Computed values

SOGGA11-X gives Ga2AsBi (I-42d) (external pressure of 1.5 GPa) (remark: doubtful: the k-mesh, or the interpolation on it, may be too coarse) a volume of 26.4 Å³/atom. SevenNet-0 (machine-learned potential) predicts that triclinic V2Mg2O7 ([010] axis strained uniaxially by +1%) has a volume of 12.7 Å³/atom. Measurements on unstrained V2Mg2O7 (P-1) find a volume of 12.13 Å³/atom (diffraction).